DFT results

| formula | symmetry | case | experimental value | theory | calculated energy gap [eV] |
|---|---|---|---|---|---|
| Na2CO3 | #12 | uniaxial [001] strain of +2% | - | revPBE | 4.28 |
| ZrMoN2 | #164 | - | - | SCAN | 0.00 |
| SrPbTi2O6 | I-42m | +2.25% biaxial strain in the (110) plane, other dimensions held | Pb0.5Sr0.5TiO3 (alloy): optical gap 3.55 eV (film) | GGA-PBE | 1.78 |
| La3TiAl2O9 | P4/mmm | - | - | AM05+U | 0.00 |
| In4GaAlP6 | #8 | uniaxial [100] strain of +3% | - | r2SCAN meta-GGA | 1.39 |
| In3GaTe2Se2 | C2 | -2.4% uniaxial strain along [001] | - | HSE06 hybrid DFT | 0.70 |
| CdSnO3 | #155 | +1.5% (0001) biaxial strain | unstrained CdSnO3 (Pnma): band gap 3.0 eV (powder) | HSE06 hybrid DFT | 1.98 |
| Ga4TeSe3 | P3m1 | +1% uniaxial strain along [0001], other dimensions held | - | GW (G₀W₀@PBE) | 1.23 |
| LaScAl2O6 | #121 | - | - | AM05 | 3.06 |
| monoclinic Ag2CO3 | - | +4.5% (100) biaxial strain, out-of-plane dimension fixed | unstrained Ag2CO3 (monoclinic, P21/m): band gap 2.5 eV | GGA-PBE | 0.65 |
| Mn2RuPt | P4/mmm | at 2 GPa | - | vdW-DF-cx | 0.00 |
| Hf2NbMoN4 | #187 | - | - | DFT-LDA | 0.00 |
| TiRu2Ag | P4/mmm | - | - | GGA-PBEsol | 0.00 |
| HfSiC2 | #160 | - | - | HSE06@PBE | 2.07 |
| In4GaPSb4 | Cm | - | - | GGA-PBEsol | 0.00 |
| HgZnTe2 | #115 | +1.5% (110) biaxial strain | - | TPSS | 0.00 |
| TiMoPt2Ni2 | #12 | +2% (001) biaxial strain, out-of-plane dimension fixed | - | GGA-PBEsol | 0.00 |
| CuAu-ordered AlInAs2 | P-4m2 | -0.8% uniaxial strain along [110] | - | HSE06 hybrid DFT | 1.38 |
| antifluorite K2Se | Fm-3m | on the lattice of K2S | - | GW (G₀W₀@PBE) | 4.01 |
| CaMg2Bi2 | P-3m1 | -1% uniaxial strain along [1-100] | - | r2SCAN0 | 1.98 |
| B3 BeSe | - | - | band gap 4.3 eV (adamantine, 300 K) | GW (G₀W₀@PBEsol) | 3.64 |
| NaLiTa2O4 | #164 | -0.8% (0001) biaxial strain | - | HSE06@PBE | 2.47 |
| YLuAl2O6 | #121 | - | - | HSE06@PBE | 5.65 |
| zinc-blende GaAs | - | at the lattice parameters of AlAs | unstrained GaAs (zincblende, F-43m): band gap 1.4 eV | PBE0@PBE | 1.59 |
| W3MoS8 | #187 | at the lattice parameters of W3MoSe8 | Mo0.25W0.75S2 (alloy, P63/mmc): optical gap 1.9 eV (1 layer, reflectance contrast at room temperature) | PBE0@PBE | 1.47 |
| WN2 | #187 | uniaxial [1-100] strain of -1% | - | r2SCAN meta-GGA | 1.23 |
| In3Na5O4 | #25 | - | - | r2SCAN meta-GGA | 0.00 |
| GaN | P63/mmc | started as NiAs type | GaN (wurtzite, P63mc): band gap 3.39 eV (298 K) | GLLB-SC | 2.01 |
| Ta2O5 | #139 | - | Ta2O5 (phase not stated): band gap 4.0 eV (n-type) | HSE06@PBE | 3.44 |
| CoNiGeSi | #6 | +2% axial strain along [001] at fixed cross-section | - | GGA-PBEsol | 0.00 |
| Li5SbO | F-43m | - | - | PBE0 | 2.04 |
| RuCo3Si8 | #166 | - | - | GGA-PBEsol | 0.00 |